{"compound": "Na3AlTa2O8", "space_group": "Pmc21", "method": "r2SCAN", "calculated density [g cm⁻³]": 5.86, "E_coh per atom [eV atom⁻¹]": 6.11}
{"compound": "Dy2Sc2S5", "space_group": "C2/m", "method": "r2SCAN", "remark": "4f moments left out", "net magnetic moment μ [μB per atom]": 0.00}
{"compound": "Zr6MoTe2", "space_group": "P-62m", "method": "r2SCAN", "volume [Å3/atom]": 22.0}
{"compound": "K3Ag3As2", "space_group": "R-3m", "method": "a calculation of effective masses (r²SCAN on HSE06's structure, without spin-orbit coupling)", "average hole effective mass [m0]": 1.06, "electron density-of-states effective mass [m0]": 0.53, "lightest principal electron mass [m0]": 0.24, "maximum directional electron effective mass [m0]": 2.29, "CB to CB+1 separation ΔE at the CBM k-point [eV]": 1.00, "valence-band DOS effective mass [m0]": 1.76}
{"compound": "calcium iodate", "space_group": "P21/c", "method": "r²SCAN+rVV10", "calculated density [g cm⁻³]": 4.71, "E_coh per atom [eV atom⁻¹]": 3.61, "expt.": "Ca(IO3)2 (lautarite, P21/c): density = 4.59 g/cm³ (293 K)"}
{"compound": "hexagonal lanthanum oxysulfide", "space_group": "P-3m1", "method": "r2SCAN", "theoretical Kane energy at the minimum direct band gap [eV]": 0.05}
{"compound": "CaCuH3", "space_group": "Pm-3m", "method": "PBEsol", "theoretical Eg [eV]": 0.00}
{"compound": "BaPd2H4", "space_group": "I4/mmm", "method": "PBEsol", "net magnetic moment μ [μB per atom]": 0.00}
{"compound": "Li2BiSbO6", "space_group": "C2", "method": "r2SCAN", "high-frequency dielectric constant ε∞": 3.74, "lowest zone-center optical phonon frequency [cm-1]": 104, "top of the phonon spectrum at Γ with the LO–TO correction applied [cm-1]": 682, "lowest polar transverse optical phonon frequency ωTO [cm-1]": 227, "birefringence Δn at zero frequency": 0.93}
{"compound": "Zn4TeS3", "space_group": "I-42m", "method": "r2SCAN", "static εr": 9.3}
{"compound": "LiMgPtSi", "space_group": "F-43m", "system": "element: Pt", "method": "PBEsol, harmonic", "single-axis r.m.s. vibration amplitude of platinum at 298 K calculated with the PBEsol functional [Å]": 0.097}
{"compound": "Pd3In", "space_group": "P4/mmm", "method": "LDA", "formation energy [eV atom⁻¹]": -0.47, "expt.": "Pd3In (I4/mmm): formation enthalpy = -212.6 kJ/mol (powder, 320 K, liquid-tin solution calorimetry)"}
{"compound": "CsAcO2", "space_group": "P63/mmc", "method": "r2SCAN", "volume [Å3/atom]": 22.8}
{"compound": "Ba3SiS", "space_group": "Pm-3m", "method": "r²SCAN+rVV10", "volume [Å3/atom]": 41.2}
{"compound": "Au2Ga2Sb", "space_group": "I4/mmm", "method": "r²SCAN, for the best-conducting or the mean polarisation", "lowest plasmon energy (best-conducting or mean polarization) [eV]": 12.59}
{"compound": "LiSr2Bi", "space_group": "Fm-3m", "system": "element: Sr", "method": "PET-MAD, harmonic (on a structure that the potential relaxed and DFT didn't)", "minimum optical mode frequency at Γ from a machine-learning force field (MLFF, imaginary modes negative) [cm-1]": 66, "highest Γ-point phonon frequency without LO-TO splitting (machine-learning potential) [cm-1]": 214, "lowest phonon frequency at cell-doubling wavevectors from a machine-learning potential (negative if imaginary) [cm-1]": -39, "imaginary soft-mode frequency from an ML potential (most negative value, 0 if none) [cm-1]": -41, "MLIP maximum phonon frequency [cm-1]": 214}
{"compound": "LiBaInAs2", "space_group": "P21/c", "method": "the Wannier-Mott model (on r²SCAN's masses and permittivity)", "exciton radius in the hydrogenic Wannier-Mott model [Å]": 45.7, "Wannier-Mott exciton binding energy [eV]": 0.017}
{"compound": "copper diselenide", "space_group": "Pa-3", "method": "linear response in r²SCAN", "EPC constant λ calculated with r2SCAN": 0.61}
{"compound": "TaSeS", "space_group": "P3m1", "method": "r²SCAN+rVV10", "formation energy [eV atom⁻¹]": -1.04}
{"compound": "Sn(SO4)Cl2", "space_group": "P4/n", "method": "r²SCAN+rVV10", "calculated density [g cm⁻³]": 2.76, "E_coh per atom [eV atom⁻¹]": 3.99}
{"compound": "LiMn2CuAs2", "space_group": "P42/nmc", "method": "r2SCAN", "net magnetic moment μ [μB per atom]": 0.00}
{"compound": "D022 TiAl3", "space_group": "I4/mmm", "method": "PBEsol, at 300 K with vibrations", "PBEsol volume at 300 K including vibrational effects [Å3/atom]": 15.76}
{"compound": "sodium hydrogen sulfide", "space_group": "R3m", "method": "r²SCAN+rVV10", "formation energy [eV atom⁻¹]": -0.82, "expt.": "NaHS (R-3m): formation enthalpy = -238.9 kJ/mol (298.15 K)"}
{"compound": "FeOCl-type zirconium nitride iodide", "method": "r²SCAN+rVV10", "volume [Å3/atom]": 24.3}